Simulation summary

cadmium antimonide in Pbca, based on the r²SCAN-rVV10 crystal structure by G0W0@PBE -> computed energy gap 0.32 eV [expt.: band gap 0.45 eV (300 K, quoted from Ermanis and Miller)]
thallium(I) oxide in R-3m by r²SCAN+rVV10, corrected for spin-orbit coupling -> computed energy gap 0.68 eV
spinel Sc2CdS4 by optB88-vdW -> computed energy gap 0.94 eV [expt.: band gap 2.3 eV (spinel)]
Heusler SnHfRu2 in Fm-3m by BEEF-vdW -> computed energy gap 0.00 eV
B2 cesium bromide, based on the r²SCAN-rVV10 crystal structure by evGW0 -> computed energy gap 7.68 eV [expt.: band gap 7.3 eV (CsCl type, mostly low-temperature values)]
cubic BAs in F-43m by BEEF-vdW -> computed energy gap 1.37 eV [expt.: band gap 1.82 eV (zincblende)]
Cu2ZnSnS4 in I-4, on the r2SCAN structure by r²SCAN0 -> computed energy gap 2.18 eV
zinc-blende BeS in F-43m, on the r2SCAN structure by HLE17 -> computed energy gap 4.58 eV [expt.: band gap 5.5 eV]